DFT results

trigonal V₆CO₂ [P-31m] | MACE-MPA-0 (machine-learned potential) | elastic modulus C44 64.10 GPa | Poisson's ratio (Voigt–Reuss–Hill average) 0.372 | longitudinal wave velocity of the polycrystalline aggregate 6.111 km s⁻¹ | polycrystalline transverse sound velocity 2.760 km s⁻¹ | Debye temperature from elastic constants 391.3 K
cubic intermetallic MgLaAg₂ [Fm-3m] | OFR2 | mean atomic volume 22.8 Å^3/atom
tetragonal AgRbK₂OI₂ [I4mm] | DFT-LDA | calculated bandgap energy 1.85 eV
monoclinic sodium scandium bismuth sulfide (Na₂ScBiS₄) [P2/m] | DFT-LDA (remark: doubtful) | m_e* 0.80 m0
trigonal indium gallium aluminum nitride (InGaAlN₃) [P3m1] | mBJ | calculated bandgap energy 1.78 eV
cubic manganese cobalt germanide (MnCo₂Ge) [Fm-3m], +0.8% strain applied along the [111] axis | hybrid DFT (HSE06) | near-Fermi-level density of states (DOS, window half-width ≈ 0.2 eV) 0.498 states/eV per atom | spin polarization P close to the Fermi level -34.13 % | maximum local spin moment 3.675 Bohr magnetons | strain energy 0.563 meV/atom | uniaxial stress (+ tensile, − compressive) 1.635 GPa; vs expt.: unstrained MnCo2Ge (Fm-3m): ordered moment = 3.25 μB (for Mn, XMCD)
monoclinic RbAgTl₂BrCl₃ [Pm] | PET-OMAD-S (machine-learned potential) | frequency of the lowest Γ-point optical mode (negative values denote imaginary frequencies) 23.71 cm⁻¹
rhombohedral hafnium selenide (HfSe₂) [R-3m] | sX-LDA | calculated bandgap energy 0.66 eV; vs expt.: HfSe2 (phase not stated): band gap = 1.13 eV (single crystal, 298 K, indirect, E perpendicular to c, optical transmission)
tetragonal intermetallic Hf₃Zn₂In [P4/mmm], +0.5% strain applied along the [001] axis | DFT (PBEsol) | frequency of the lowest Γ-point optical mode (negative values denote imaginary frequencies) 62.79 cm⁻¹
tetragonal strontium cadmium zinc silicide (SrCdZnSi₂) [I-4m2] | DFT-LDA | calculated bandgap energy 0.00 eV
trigonal intermetallic LaScNi₂Sn₂ [P-3m1], under an applied pressure of 2 GPa | HISS | calculated bandgap energy 0.00 eV
tetragonal intermetallic YAg₂Zn₂ [I4/mmm], +2.4% biaxial (110) strain at constant perpendicular cell length | PET-OMat-S (machine-learned potential) | frequency of the lowest Γ-point optical mode (negative values denote imaginary frequencies) 74.51 cm⁻¹
tetragonal strontium gallium niobium oxide (Sr₂GaNbO₆) [I4/m] | DFT-LDA (remark: doubtful) | directionally averaged hole effective mass (harmonic mean) 1.695 m0
trigonal Ta₂CN [P-3m1] | DFT (PBEsol) | near-Fermi-level density of states (DOS, window half-width ≈ 0.2 eV) 0.455 states/eV per atom
monoclinic magnesium cadmium zinc telluride (Mg₂CdZnTe₄) [Cm], -1.5% strain applied along the [010] axis | DFT (r2SCAN) | mean atomic volume 32.6 Å^3/atom
In3GaP3Sb [R3m], -1.5% uniaxial strain along [1-100] | r2SCAN+SOC | calculated bandgap energy 0.24 eV
yavapaiite-type BaHfP₂O₈, +1.5% strain applied along the [001] axis | DFT (PBEsol) | strain energy 0.922 meV/atom | uniaxial stress (+ tensile, − compressive) 1.334 GPa
rhombohedral CdZn₃S₃Se [R3m], +4.5% [0001]/[11-20] shear strain | DFT (r2SCAN) | calculated bandgap energy 1.74 eV
tetragonal SiGe₁₃ [I-4m2] | PET-OMat-S (machine-learned potential) | mean atomic volume 23.7 Å^3/atom
tetragonal intermetallic CuAuAgIn [I-4m2] | hybrid DFT (HSE06) | frequency of the lowest Γ-point optical mode (negative values denote imaginary frequencies) 90.69 cm⁻¹
tetragonal manganese cobalt copper nitride (MnCo₂CuN) [P4/mmm] | DFT (r2SCAN) | frequency of the lowest Γ-point optical mode (negative values denote imaginary frequencies) 162.6 cm⁻¹
trigonal intermetallic W₃Rh₂Pt [P3m1] | mBEEF | calculated bandgap energy 0.00 eV
trigonal SrGe₂S₃ [P-3m1] | DFT (PBEsol) | m_e* 0.23 m0
tetragonal intermetallic Sr₂BaAl [P4mm], in the unit cell of Sr₂CaAl | HISS (remark: without LO-TO splitting) | highest Γ-point phonon frequency 198 cm⁻¹
hexagonal zirconium ruthenium silicide (ZrRu₆Si₄) [P-6m2] | r2SCAN+rVV10 | mean atomic volume 14.0 Å^3/atom
Sr4GeTeI2 [P2/m], -3% uniaxial strain along [100] | DFT (PBEsol) | mean atomic volume 36.6 Å^3/atom
tetragonal indium gallium aluminum phosphide (In₂Ga₃AlP₆) [P-4m2] | DFT-LDA (remark: doubtful: it includes the strain energy of another functional's geometry) | formation energy from the elements -0.35 eV atom⁻¹
tetragonal intermetallic MnPd₂Pt [P4/mmm] | DFT (PBEsol) | near-Fermi-level density of states (DOS, window half-width ≈ 0.2 eV) 1.033 states/eV per atom | ⟨v_F⟩ 3.208 10⁵ m/s | spin polarization P close to the Fermi level 16.42 % | VRH shear modulus G 81.54 GPa | Young's modulus (Voigt–Reuss–Hill average) 215.7 GPa | elastic modulus C11 269.0 GPa
tetragonal intermetallic Ba₄NiZn [P4/mmm] | DFT (PBEsol) | frequency of the lowest Γ-point optical mode (negative values denote imaginary frequencies) 23.51 cm⁻¹
monoclinic ordered Hf₀.₇₅Zr₁.₂₅S [Cm] | DFT (PBEsol) | mean atomic volume 19.3 Å^3/atom
cubic intermetallic NbCoNiAl [F-43m], +1% strain applied along the [111] axis | DFT (PBEsol) | net magnetization 0.18 μ_B/atom
rhombohedral strontium nickel fluoride (SrNiF₆) [R-3] | evGW0@r2SCAN | calculated minimum direct band gap 6.415 eV